Calculated properties

Q: What does MACE-MPA-0 (machine-learned potential) give for ordered Sn0.5Ge0.5O2 (P21/c, No. 14)?
A: The volume is 11.1 Å³/atom.

Task: estimate the DFT (PBEsol) result for Co3Fe (Pm-3m).
Answer: volume 10.6 Å³/atom

Q: What does DFT (PBE) give for Zn2CuNi (P4/mmm, No. 123)?
A: The volume is 12.5 Å³/atom.

Task: estimate the SevenNet-l3i5 (machine-learned potential) result for Ta2YLaO8 (P2, No. 3).
Answer: volume 13.4 Å³/atom

Q: What does DFT (PBE) give for ordered CdS0.75Te0.25 (Amm2, No. 38)?
A: The volume is 28.5 Å³/atom.

Q: What does WC give for PdTiSi2 (P21/m, No. 11)?
A: The volume is 14.8 Å³/atom.

Q: What does Stillinger-Weber (force field) give for Cd6Te5Se (P31m, No. 157)?
A: The volume is 32.9 Å³/atom.

Q: What does MACE-MPA-0 (machine-learned potential) give for FeSi-type RuSi (P213, No. 198)?
A: The volume is 13.2 Å³/atom.

Task: estimate the DFT (PBEsol) result for NaCl-type CdSe.
Answer: volume 22.4 Å³/atom
Experimentally, CdSe (P63mc) has a volume of 28.05 Å³/atom (diffraction).

Task: estimate the PET-OMAD-S (machine-learned potential) result for Al3Ru4Ge (Im-3m, No. 229).
Answer: volume 13.1 Å³/atom

Task: estimate the SevenNet-l3i5+D3(BJ) (machine-learned potential) result for BiSbSeTe2 (R3m, No. 160).
Answer: volume 30.6 Å³/atom

Task: estimate the PBE+D4 result for ordered Al0.75In0.25P (P-43m, No. 215).
Answer: volume 21.4 Å³/atom

Q: What does PET-OMat-S+D3(BJ) (machine-learned potential) give for BiSbTe3 (P2/m, No. 10)?
A: The volume is 33.0 Å³/atom.

Q: What does PET-OMAD-S (machine-learned potential) give for Pb4SSeTe2 (C2/m, No. 12)?
A: The volume is 30.1 Å³/atom.

Q: What does DFT-LDA give for hexagonal NiSb?
A: The volume is 16.6 Å³/atom.
Experiment gives it a volume of 17.22 Å³/atom (diffraction).

Q: What does PET-MAD-S 1.6 (machine-learned potential) give for MnP-type PtGe (Pnma)?
A: The volume is 16.4 Å³/atom.
Experiment gives it a volume of 16.08 Å³/atom (diffraction).

Task: estimate the DFT (PBEsol) result for CaCu5-type Ni5La (P6/mmm, No. 191).
Answer: volume 13.7 Å³/atom
In the lab, it shows a volume of 14.46 Å³/atom (diffraction).

Task: estimate the DFT-LDA result for Al5GaN3P3 (P1, No. 1).
Answer: volume 14.5 Å³/atom

Q: What does PET-OMat-S (machine-learned potential) give for NiPd2IrSi2 (P3m1, No. 156)?
A: The volume is 14.4 Å³/atom.

Task: estimate the DFT (PBE) result for scheelite-type SrMoO4 (I41/a).
Answer: volume 15.2 Å³/atom
Experimentally, SrMoO4 (I41/a) has a volume of 14.71 Å³/atom (diffraction).

Q: What does DFT (r2SCAN) give for SnZnO3 (C2/m, No. 12)?
A: The volume is 13.1 Å³/atom.

Q: What does MACE-MPA-0 (machine-learned potential) give for PbSn2Si2Ge5 (C2, No. 5)?
A: The volume is 26.2 Å³/atom.

Task: estimate the GFN1-xTB (tight binding) result for MoW3S5TeSe2 (Pm, No. 6) (remark: doubtful: it relaxed to a cell whose proportions differ from the given one's by over 8%).
Answer: volume 17.9 Å³/atom

Q: What does PET-OMat-S (machine-learned potential) give for NiPdFeMn (Pmm2, No. 25)?
A: The volume is 13.1 Å³/atom.